Simulation summary

| Formula | Symmetry | System | Functional | Remark | Result | observed |
|---|---|---|---|---|---|---|
| antiperovskite La3InN | Pm-3m | +2.4% biaxial strain in the (001) plane, other dimensions held | MS2 | - | calculated band gap 0.00 eV | - |
| BiSb5Se9 | - | sheet, +2.4% uniaxial strain in its plane, at right angles to a shortest lattice vector | LAK | - | ionization potential 5.54 eV | - |
| WMo3 | P-1 | - | PET-OMat-S (machine-learned potential) | - | bulk modulus 259 GPa | - |
| PdNiSn$_2$ | P$\bar{3}$m1 | - | SevenNet-0 (machine-learned potential) | - | shear modulus (Hill average) 17.38 GPa; Young's modulus (Hill average) 49.48 GPa; elastic constant C11 117.2 GPa; elastic constant C12 99.36 GPa; elastic constant C13 95.67 GPa; elastic constant C33 158.3 GPa | - |
| Zr$_3$Ti$_3$In$_2$C$_2$ | P$\bar{4}$m2 | +2.25% biaxial strain parallel to (001) | MACE-MPA-0 (machine-learned potential) | - | volume 17.7 Å³ per atom | - |
| CoPtPd$_2$Si$_4$ | Pm | uniaxial [010] strain of +1% | DFT (LDA) | - | density of states within about 0.2 eV of the Fermi level 0.280 states/eV per atom | - |
| BiSbS$_3$ | R3m | - | DFT (LDA) | - | energy of formation -0.34 eV per atom | - |
| FeCo$_2$CSn | P4/mmm | applied [001]–[110] shear of +1.12% | DFT-PBE | - | mean distance to the nearest neighbour 2.086 Å; shortest distance from Co to its first shell of neighbours 1.922 Å; longest distance from Co to its first shell of neighbours 1.922 Å | - |
| LiCuO | Cmcm | - | DFT-PBE | - | energy of formation -1.13 eV per atom | LiCuO (I4/mmm): formation enthalpy -391.9 kJ/mol (powder, 298 K, oxide melt drop solution calorimetry) |
| TlAlF$_4$ | C2/c | - | DFT-PBEsol | - | shortest distance from Tl to another atom 2.670 Å | - |
| HfZr$_2$TiO$_8$ | C222 | applied [010]–[100] shear of +1.5% | DFT-PBEsol | - | calculated smallest direct gap 2.993 eV | - |
| V$_3$Pb | P6$_3$/mmc | - | DFT-r2SCAN | - | density of states within about 0.2 eV of the Fermi level 1.158 states/eV per atom | - |
| LiNbO$_3$ | C2/m | uniaxial [010] strain of +0.5% | DFT (LDA) | - | hole mass (harmonic mean over directions) 1.454 m_e | - |
| Na$_6$SbAsO$_8$ | P23 | - | DFT-r2SCAN | - | hole mass (harmonic mean over directions) 4.147 m_e | - |
| MoGeSi | Pnma | +1.2% biaxial strain parallel to (001) | DFT-PBEsol | - | density of states within about 0.4 eV of the Fermi level 0.122 states/eV per atom; energy relative to the unstrained cell 4.959 meV/atom; mean in-plane stress, positive in tension 4.513 GPa | - |
| GaAlP$_2$ | P3m1 | in the unit cell of GaAlAs$_2$ | DFT (LDA) | without LO-TO splitting | top optical phonon 386 cm⁻¹ | - |
| Ge2ZrHfO6 | P4/mmm | - | DFT (LDA) | - | volume 13.2 Å³ per atom | - |
| YScB$_4$N$_6$ | Cm | - | DFT-r2SCAN | - | volume 8.3 Å³ per atom | - |
| SnGeTe$_2$ | R$\bar{3}$m | -0.8% biaxial strain parallel to (0001) | DFT-r2SCAN | - | volume 29.1 Å³ per atom | - |
| BiLaO$_3$ | R3c | - | DFT-PBEsol | - | density 7.904 g/cm³; mean distance to the nearest neighbour 2.288 Å; lattice constant a 6.234 Å; lattice constant c 14.82 Å; mean distance from the La site to its 6 nearest neighbours 2.427 Å | - |
| WS2 | P63/mmc | +4.5% biaxial strain in the (0001) plane, other dimensions held | DFT-HSE06 | - | calculated band gap 0.93 eV | unstrained WS2 (P63/mmc): band gap 1.4 eV (bulk, indirect) |
| LaY5Al2O12 | Cm | +2.25% shear strain between [001] and [010] | PET-MAD-S 1.6 (machine-learned potential) | - | energy relative to the unstrained cell 1.197 meV/atom; shear stress 1.267 GPa | - |
| WMoS$_3$Se | P3m1 | +2% biaxial strain parallel to (0001) | PBE+D3(BJ) | - | lattice constant a 3.245 Å; lattice constant c 12.20 Å; density 6.791 g/cm³; mean distance to the nearest neighbour 2.439 Å; shortest distance from S to its first shell of neighbours 2.412 Å; longest distance from S to its first shell of neighbours 2.428 Å | - |
| ZrHfMo$_4$N$_6$ | P$\bar{3}$m1 | - | DFT-PBEsol | - | density of states within about 0.4 eV of the Fermi level 0.346 states/eV per atom | - |